Simulation summary

Formula & Symmetry & Theory & Result & measured \\
\hline
Cu3AsSe2S2 & C2 & r2SCANh & calculated lowest direct bandgap 0.50 eV; ρ 5.16 g cm⁻³; E_compound − E_competing phases 7 meV atom⁻¹ & - \\
O9 Sr3 Y4 & R32 & HSE06 & calculated lowest direct bandgap 4.98 eV & - \\
Be1 H4 K1 Li1 & P63 & HSE06 & calculated lowest direct bandgap 6.52 eV & - \\
Mo1 O9 Te2 Th1 & C2/c & HSE06 & calculated lowest direct bandgap 4.45 eV; calculated fundamental gap including spin–orbit effects 4.37 eV & - \\
olivine-type Mg2SiS4 & - & HSE06 & calculated lowest direct bandgap 4.03 eV & - \\
S6 Sb2 Sn1 Tl2 & P-3 & HSE06 & calculated lowest direct bandgap 1.89 eV & - \\
alpha-quartz SiO2 & P3221 & HSE06 & calculated lowest direct bandgap 8.15 eV & SiO2 (P42/mnm): optical gap = 8.75 eV (single crystal, 290 K, optical absorption threshold) \\
ordered Mg0.25Cd0.25Zn0.5Te & I-42m & HSE06 & calculated lowest direct bandgap 2.18 eV & - \\
Cd1 P2 & Pna21 & HSE06 & calculated lowest direct bandgap 2.41 eV; ρ 4.11 g cm⁻³; E_compound − E_competing phases -58 meV atom⁻¹ & density = 4.19 g/cm³ (α, single crystal, directly measured density); Cd1 P2 (P43212): band gap = 2.02 eV (single crystal, 293 K) \\
ordered In0.5Ga0.5As0.5P0.5 & R3m & HSE06 & calculated lowest direct bandgap 0.66 eV & - \\
Li1 N2 P1 & I-42d & HSE06 & calculated lowest direct bandgap 6.04 eV & - \\
Co10Ge3O16 & R-3m & HSE06 & calculated lowest direct bandgap 3.36 eV; ρ 5.97 g cm⁻³; E_compound − E_competing phases 0 meV atom⁻¹ & - \\
Ca2 Fe1 H6 & Fm-3m & HSE06 & calculated lowest direct bandgap 3.93 eV & - \\
okayamalite (Ca2SiB2O7) & - & HSE06 & calculated lowest direct bandgap 7.86 eV & - \\
Ag2ZnSiTe4 & I-4 & HSE06 & calculated lowest direct bandgap 1.52 eV; calculated fundamental gap including spin–orbit effects 1.30 eV & - \\
Pb2SiSe4 & P21/c & HSE06 & calculated lowest direct bandgap 2.21 eV & - \\
Ga2 Hf1 Mg1 N4 & I-42m & HSE06 & calculated lowest direct bandgap 4.11 eV; calculated fundamental gap including spin–orbit effects 3.43 eV & - \\
γ-CuI & F-43m & r²SCAN & calculated lowest direct bandgap 1.67 eV & band gap = 2.9 eV (298 K, direct) \\
Cd1 Mg2 Se3 & Cc & HSE06 & calculated lowest direct bandgap 2.84 eV & - \\
Ba1 O8 P2 Th1 & C2/c & r2SCAN0 & calculated lowest direct bandgap 8.77 eV; ρ 5.78 g cm⁻³; E_compound − E_competing phases -51 meV atom⁻¹ & - \\
B1 K2 Li1 O3 & C2 & HSE06 & calculated lowest direct bandgap 5.54 eV & - \\
Ga2 Gd4 O9 & P21/c & HSE06 & calculated lowest direct bandgap 5.23 eV & - \\
Ga2 O9 Sc4 & P21/c & HSE06 & calculated lowest direct bandgap 5.50 eV & - \\
Sr2Ca2Sb2O & I4/mmm & HSE06 & calculated lowest direct bandgap 1.54 eV & - \\
Rb2 Te5 & C2/m & HSE06 & calculated lowest direct bandgap 1.09 eV & - \\
ordered CuGaTe1.5Se0.5 & C2 & HSE06 & calculated lowest direct bandgap 1.32 eV; calculated fundamental gap including spin–orbit effects 1.13 eV & - \\
Ag2 Hg1 Si1 Te4 & I-4 & HSE06 & calculated lowest direct bandgap 1.12 eV & - \\
AgCdAlTe3 & Cm & r2SCAN+rVV10 & calculated lowest direct bandgap 0.94 eV & - \\
LiMnO4·3H2O & P63mc & HSE06 & calculated lowest direct bandgap 3.46 eV & - \\
Al1 C1 N1 Si1 & Pmn21 & HSE06 & calculated lowest direct bandgap 4.78 eV & - \\
Fe1 Ga1 Mg1 O4 & Imma & r2SCAN+U & calculated lowest direct bandgap 2.13 eV & - \\
Ga2 Ge1 Te1 & I-42d & HSE06 & calculated lowest direct bandgap 1.13 eV & - \\